[r2SCAN+rVV10] PbS (space group Pnma, #62), neutral sulfur vacancy defect, S-rich: E_f = 2.37 eV
[r2SCAN+rVV10] NbSiSe3 (space group R-3): total magnetic moment per atom = 0.00 Bohr magnetons per atom
[r2SCAN+rVV10] Laves phase Bi2Cs (space group Fd-3m, #227): total magnetic moment per atom = 0.00 Bohr magnetons per atom
[r2SCAN meta-GGA] cubic As4O6: formation energy = -1.26 eV per atom [experiment: formation enthalpy = -657.1 kJ/mol for As2O3]